Simulation summary

## rhombohedral barium cadmium bismuth bromide BaCdBiBr (R-3m, #166), on the lattice of BaSrBiBr
DFT-HSE06 results
calculated energy gap: 0.27 eV

## tetragonal MgAg2SiSe4 (I-42m, #121)
PBEsol+D3(BJ)-ATM results
m_e*: 0.12 m_e

## orthorhombic intermetallic NbTaW (Imma, #74)
DFT-PBEsol results
atomic volume: 17.8 A^3/atom

## ZrTi3Ag4In4 (P-43m)
DFT-PBEsol results
incompressibility: 101 GPa

## cubic intermetallic FeCo2Pb (Fm-3m, #225)
DFT-r2SCAN results
remark: without LO-TO splitting
ω_max(Γ): 199 cm⁻¹

## monoclinic copper cadmium aluminum sulfide CuCdAlS3 (Cm, #8)
SevenNet-0 (machine-learned potential) results
lowest zone-centre optic mode frequency (negative when imaginary): 62.10 cm⁻¹

## monoclinic tungsten phosphide WP2 (C2/m, #12), +1.5% uniaxial strain along [100]
PET-MAD-S 1.6 (machine-learned potential) results
atomic volume: 14.8 A^3/atom
expt.: unstrained WP2 (C2/m): volume 14.60 Å³/atom (diffraction)

## BaSrFe2S6 (Fm-3m)
DFT-r2SCAN results
remark: doubtful; without LO-TO splitting
ω_max(Γ): 322 cm⁻¹

## trigonal intermetallic YLa (P-3m1, #164)
r2SCAN-L results
remark: doubtful
average DOS within approximately ±0.2 eV of the Fermi level: 1.958 states/eV per atom
mean Fermi velocity ⟨v_F⟩: 1.889 10⁵ m/s

## NaGaO2 (R-3m), +3% biaxial strain in the (0001) plane, other dimensions held
DFT-r2SCAN results
static dielectric constant κ: 12.5

## tetragonal titanium niobium molybdenum silicide Ti3NbMoSi3 (P4mm, #99)
SevenNet-l3i5 (machine-learned potential) results
ΔH_f: -0.36 eV atom⁻¹

## orthorhombic intermetallic V5Cu (Cmmm, #65)
HISS results
remark: without LO-TO splitting
ω_max(Γ): 332 cm⁻¹

## rhombohedral Tl2Ga2Se3Te (R3m, #160), +2.4% biaxial strain in the (0001) plane
DFT (LDA) results
remark: without LO-TO splitting
ω_max(Γ): 275 cm⁻¹

## Zr4GaN3 (Pm-3m)
TM results
average DOS within approximately ±0.2 eV of the Fermi level: 0.369 states/eV per atom

## chromatite (CaCrO4)
B3LYP results
calculated energy gap: 3.89 eV

## rhombohedral cesium rubidium magnesium hydride Cs2RbMg3H9 (R-3m, #166)
vdW-DF2 results
atomic volume: 16.7 A^3/atom

## monoclinic zirconium niobium silicide Zr3NbSi4 (Pm, #6)
DFT-HSE06 results
ΔH_f: -0.93 eV atom⁻¹

## HfNbTa2Ge2 (Cmcm), at 5 GPa
BEEF-vdW results
average DOS within approximately ±0.4 eV of the Fermi level: 0.473 states/eV per atom

## monoclinic potassium yttrium bismuth telluride K2YBiTe4 (P2/m, #10)
DFT-PBEsol results
incompressibility: 29 GPa

## trigonal lead cadmium iodide Pb2CdI6 (P-31m, #162), -2.25% biaxial strain in the (0001) plane, other dimensions held
DFT (LDA) results
remark: without LO-TO splitting
ω_max(Γ): 134 cm⁻¹

## cubic cesium vanadium chloride CsVCl6 (F-43m, #216)
EV93 results
calculated smallest direct gap: 1.165 eV

## tetragonal intermetallic CaAgYZn (P4mm, #99)
DFT-PBEsol results
lowest zone-centre optic mode frequency (negative when imaginary): 91.15 cm⁻¹
phonon contribution to the basal-plane electrical resistivity at room temperature: 27.68 μΩ cm
ρ_ph(300 K) along c: 40.12 μΩ cm
λ_ep: 0.340
electronic MFP λ_e (T = 300 K): 5.769 nm

## tetragonal HfGeN2O (I4mm, #107)
MS0 results
remark: doubtful: the gap is so narrow that the bands may be crossed or inverted
calculated smallest direct gap: 1.084 eV

## monoclinic BaSr3Mg2SbAs3 (Cm, #8)
DFT-HSE06 results
directionally averaged hole effective mass (harmonic mean): 0.416 m_e
shear modulus (VRH average): 23.89 GPa
E_Hill: 59.48 GPa
highest Gamma-point phonon wavenumber of the calculated cell: 266.9 cm⁻¹
energy of mixing ΔE_mix (reference states: BaSr3Mg2Sb4 and BaSr3Mg2As4, both in space group Cm): 6.908 meV per atom
Voigt-Reuss-Hill Poisson ratio ν_VRH: 0.245

## monoclinic gallium aluminum phosphide GaAlP2 (C2/m, #12), at 2 GPa
r2SCAN+D3(BJ) results
remark: without LO-TO splitting
ω_max(Γ): 490 cm⁻¹

## orthorhombic gold antimonide AuSb (Cmcm, #63)
PET-MAD-S 1.6 (machine-learned potential) results
atomic volume: 25.2 A^3/atom

## cubic intermetallic ScCo2Al (Fm-3m, #225), on the lattice of ScCo2Sn
DFT-r2SCAN results
net magnetic moment μ: 0.01 μB/atom

## SrMgO2 (P4/nmm)
DFT-r2SCAN results
remark: doubtful
directionally averaged hole effective mass (harmonic mean): 1.454 m_e

## Ni3AgAu2In6 (R-3), +3% biaxial strain in the (0001) plane
DFT-r2SCAN results
average DOS within approximately ±0.4 eV of the Fermi level: 0.454 states/eV per atom
energy relative to the unstrained structure: 16.06 meV per atom
⟨σ_∥⟩ (tension positive): 4.144 GPa

## rhombohedral zinc indium gallium oxide Zn2InGa3O8 (R-3m, #166)
DFT-PBEsol results
m_e*: 0.22 m_e

## trigonal BeZn2Se2Te (P3m1, #156)
DFT (LDA) results
ΔH_f: -0.57 eV atom⁻¹

## CaIrSn (P4/nmm), at 1.5 GPa
AM05 results
average DOS within approximately ±0.2 eV of the Fermi level: 0.475 states/eV per atom